Computed values

Compound, Space group, System, experiment, Theory, Remark, Result
cubic CaSiO3 perovskite, -, "substitutional cobalt on the calcium site, 1 out of 7", -, HISS, doubtful: the cell's symmetry or starting geometry may have kept it from a lower structure, calculated largest energy gap near the Fermi level 5.182 eV; calculated gap between the highest occupied and lowest unoccupied levels 5.182 eV
MgTe, R3m, "substitutional calcium on the magnesium site (site 1 of 3), 1 out of 21", undoped MgTe (F-43m): band gap 3.5 eV (quoted in the Experimental column of Table 1), r2SCAN meta-GGA, -, calculated largest energy gap near the Fermi level 3.131 eV; calculated gap between the highest occupied and lowest unoccupied levels 3.131 eV
AlIn2ScN4, P2/m, -, -, HSE06 hybrid DFT, -, calculated largest energy gap near the Fermi level 2.075 eV; calculated gap between the highest occupied and lowest unoccupied levels 2.075 eV
TiS3, P2_1/m, "substitutional cobalt on the titanium site, 1 out of 8", "undoped TiS3 (P21/m): band gap 0.9 eV (77 K, photocurrent spectroscopy)", vdW-DF-C09, "doubtful: the moment doesn't fit the electron count, so bands are partly filled on this k-mesh", calculated largest energy gap near the Fermi level 0.338 eV; calculated gap between the highest occupied and lowest unoccupied levels 0.000 eV
Zr2BrCl5, Amm2, "substitutional tellurium on the bromine site, 1 out of 4", -, HSE06+D3(BJ), -, calculated largest energy gap near the Fermi level 0.235 eV
SrCd12C13N26, R-3, -, -, HISS, -, calculated largest energy gap near the Fermi level 4.321 eV; calculated gap between the highest occupied and lowest unoccupied levels 4.321 eV
SiO2, P-1, "substitutional lead on the silicon site (site 2 of 2), 1 out of 12", "undoped SiO2 (quartz, P3121): band gap 9.0 eV (approximate)", r2SCAN0, -, calculated largest energy gap near the Fermi level 5.676 eV; calculated gap between the highest occupied and lowest unoccupied levels 5.676 eV
HgCd2Te3, P3m1, -, -, r2SCAN meta-GGA, -, calculated largest energy gap near the Fermi level 0.391 eV; calculated gap between the highest occupied and lowest unoccupied levels 0.391 eV
In5Ga3P4As4, Cm, -, -, r2SCAN meta-GGA, -, calculated largest energy gap near the Fermi level 0.673 eV; calculated gap between the highest occupied and lowest unoccupied levels 0.673 eV
Cu2MgSiS4, Pmn2_1, "substitutional molybdenum on the magnesium site, 1 out of 4", "undoped Cu2MgSiS4 (Pmn21): band gap 3.2 eV (powder, UV/Vis/NIR diffuse reflectance)", DD-RSH-CAM, -, calculated largest energy gap near the Fermi level 1.929 eV; calculated gap between the highest occupied and lowest unoccupied levels 1.929 eV; total spin magnetic moment of the cell 2 μ_B; largest local spin magnetic moment μ_spin 1.391 μ_B
RhLiSe2, P-3m1, -, -, r2SCAN meta-GGA, -, calculated largest energy gap near the Fermi level 0.791 eV; calculated gap between the highest occupied and lowest unoccupied levels 0.791 eV
Zn3MgSe2Te2, P3m1, "substitutional iron on the zinc site (next to 1 Se and 3 Te), 1 out of 12", -, HSE06 hybrid DFT, doubtful, calculated largest energy gap near the Fermi level 1.599 eV
Pb7SnSe3Te5, P1, "neutral Se-on-Pb antisite (site 5 of 7), 32-atom cell", -, HSE06 hybrid DFT, -, calculated largest energy gap near the Fermi level 0.432 eV; calculated gap between the highest occupied and lowest unoccupied levels 0.432 eV
HfLi2TeO6, R3, -, band gap 3.98 eV (powder), DFT-LDA, -, calculated largest energy gap near the Fermi level 3.222 eV; calculated gap between the highest occupied and lowest unoccupied levels 3.222 eV
MnLi2I5, Cm, "neutral iodine-site vacancy (site 1 of 4), 32-atom simulation cell", -, HSEsol, -, calculated largest energy gap near the Fermi level 2.029 eV; total spin magnetic moment of the cell 17 μ_B; largest local spin magnetic moment μ_spin 4.380 μ_B
PbIn2ThTe4, P2/m, -, -, r2SCAN meta-GGA, -, calculated largest energy gap near the Fermi level 0.686 eV; calculated gap between the highest occupied and lowest unoccupied levels 0.686 eV
monoclinic TiBa2O4, -, "substitutional rubidium on the barium site (6-fold site), 1 out of 8", -, HISS, -, calculated largest energy gap near the Fermi level 3.202 eV; calculated gap between the highest occupied and lowest unoccupied levels 3.061 eV; total spin magnetic moment of the cell 1 μ_B; largest local spin magnetic moment μ_spin 0.634 μ_B
cubic antiperovskite Na3TeH, -, "substitutional arsenic on the tellurium site, 1 out of 8", -, HSE06 hybrid DFT, "doubtful: the k-mesh, or the interpolation on it, may be too coarse", calculated largest energy gap near the Fermi level 1.757 eV; largest local spin magnetic moment μ_spin 0.319 μ_B
wurtsalt ZnZrN2, P3m1, "P substituting for N (6-fold site), 1 in 18", -, evGW@r2SCAN, -, calculated largest energy gap near the Fermi level 2.608 eV; calculated gap between the highest occupied and lowest unoccupied levels 2.608 eV
Rb4Ag2As2SeS7, P1, far pair, -, r2SCAN50, -, calculated largest energy gap near the Fermi level 5.180 eV; calculated gap between the highest occupied and lowest unoccupied levels 5.180 eV
SnHf2SSe5, P3m1, "neutral selenium-site vacancy (site 2 of 5), 36-atom simulation cell", -, r2SCAN+rVV10, "doubtful: the moment doesn't fit the electron count, so bands are partly filled on this k-mesh", calculated largest energy gap near the Fermi level 0.217 eV; calculated gap between the highest occupied and lowest unoccupied levels 0.000 eV
Al3Np, Pm-3m, -, "ordered moment 1.3 μB (polycrystal, for Np, neutron diffraction and 237Np Mössbauer spectroscopy)", r2SCANh, -, calculated largest energy gap near the Fermi level 0.535 eV; calculated gap between the highest occupied and lowest unoccupied levels 0.535 eV; largest local spin magnetic moment μ_spin 3.792 μ_B
ZnCd2SeTe2, Cm, "substitutional bromine on the selenium site, 1 out of 6", -, DFT-LDA, -, calculated largest energy gap near the Fermi level 0.579 eV; calculated gap between the highest occupied and lowest unoccupied levels 0.000 eV
Ga3Al5P7As, R3m, -, -, HSEsol, -, calculated largest energy gap near the Fermi level 2.032 eV; calculated gap between the highest occupied and lowest unoccupied levels 2.032 eV
WO3, Pm-3m, -, WO3 (phase not stated): band gap 2.6 eV (direct), DD-PBE0, -, calculated largest energy gap near the Fermi level 1.463 eV; calculated gap between the highest occupied and lowest unoccupied levels 1.463 eV
Al4SrO7, C2/c, "substitutional silver on the strontium site, 1 out of 4", "Al4SrO7 (C2/c): optical gap 5.11 eV (powder, doped with 15% Dy3+, combustion synthesis, UV absorption)", HSE06 hybrid DFT, -, calculated largest energy gap near the Fermi level 3.636 eV; calculated gap between the highest occupied and lowest unoccupied levels 1.674 eV; total spin magnetic moment of the cell 1 μ_B; largest local spin magnetic moment μ_spin 0.525 μ_B
GaNaBr4, Pnma, -, -, B3LYP, -, calculated largest energy gap near the Fermi level 5.129 eV; calculated gap between the highest occupied and lowest unoccupied levels 5.129 eV
low-pressure Mg3BN3, -, "substitutional palladium on the magnesium site (3-fold site), 1 out of 24", -, HSE06 hybrid DFT, -, calculated largest energy gap near the Fermi level 1.392 eV; calculated gap between the highest occupied and lowest unoccupied levels 1.392 eV; total spin magnetic moment of the cell 2 μ_B; largest local spin magnetic moment μ_spin 0.944 μ_B
ZnHgSeTe, P1, "neutral selenium-site vacancy (next to 2 Hg and 2 Zn), 32-atom simulation cell", -, GGA-PBEsol, -, calculated largest energy gap near the Fermi level 0.788 eV; calculated gap between the highest occupied and lowest unoccupied levels 0.788 eV
Cd3STe2, P3m1, -, -, HSE06 hybrid DFT, -, calculated largest energy gap near the Fermi level 1.001 eV; calculated gap between the highest occupied and lowest unoccupied levels 1.001 eV
Al3GaP2As2, P3m1, -, -, DFT-LDA, -, calculated largest energy gap near the Fermi level 1.245 eV; calculated gap between the highest occupied and lowest unoccupied levels 1.245 eV
Zn3Ta2O8, C2/c, -, "band gap 4.5 eV (powder, UV-Vis diffuse reflectance)", HSE06 hybrid DFT, -, calculated largest energy gap near the Fermi level 5.419 eV; calculated gap between the highest occupied and lowest unoccupied levels 5.419 eV